Compound	Space group	System	Method	Remark	Result	measured
HgO	P3221	Be substituting for Hg, 8.33% Be	GW (G₀W₀@r²SCAN)	-	calculated maximum gap around the Fermi energy 2.257 eV; calculated E_LUMO − E_HOMO 2.257 eV	undoped HgO (Pnma): band gap = 2.2 eV (at an unstated temperature)
Sc4Co2Au	-	slab cut parallel to the (0001) plane, about 14 Å thick (on the ordered crystal's own axes)	DFT (LDA)	-	density of electronic states g(E) within roughly 0.2 eV on either side of the Fermi level 0.676 states/eV per atom	-
Mo4AlGeC2	#187	point defect Sb(Ge), 1 in 4	r²SCAN-L	doubtful: it includes the strain energy of another functional's geometry	substitution energy 0.85 eV	-
MgZr3Co2	#123	-	DFT-HSE06	-	calculated band-gap energy 0.00 eV	-
Ba2Nb2O7	#36	point defect Hf(Nb) (6-fold site), 1 in 8	DFT (LDA)	doubtful: it includes the strain energy of another functional's geometry	substitution energy 0.45 eV	-
Pb4Sn2Mg2Te3S5	P1	-	PET-OMAD-S (machine-learned potential)	-	average volume per atom 26.9 Å3/atom	-
Co2CuAl4(1 1 0) slab	#139	9.8 Å film	DFT-r2SCAN	-	density of electronic states g(E) within roughly 0.2 eV on either side of the Fermi level 0.594 states/eV per atom; spin polarisation of the electronic states near the Fermi level -43.80 %; maximum atom-resolved spin moment 1.727 μB	-
In3Ga3AlSb7	Cm	neutral In interstitial, 42-atom cell, from the pure elements	DFT-HSE06	doubtful: it includes the strain energy of another functional's geometry	energy of formation 1.87 eV	-
CaY2O2	I4/mmm	-	r²SCAN+D3(BJ)	-	heat of formation -2.54 eV per atom	-
SrYCuS3	#63	point defect Sc(Y), 1 in 6	DFT-r2SCAN	-	a-axis length 3.916 Å; length of lattice vector b 13.00 Å; unit cell dimension c 10.17 Å; mean distance between the dopant and its 6 nearest neighbours 2.637 Å; volumetric strain based on volume per atom -1.038 %	-
Cu5Zn2Al	I4/mmm	(100) surface, 9.3 Å film	DFT-HSE06	doubtful	density of electronic states g(E) within roughly 0.2 eV on either side of the Fermi level 0.207 states/eV per atom	-
Pb5SnSeS5	#6	-	DFT-r2SCAN	-	heat of formation -0.63 eV per atom	-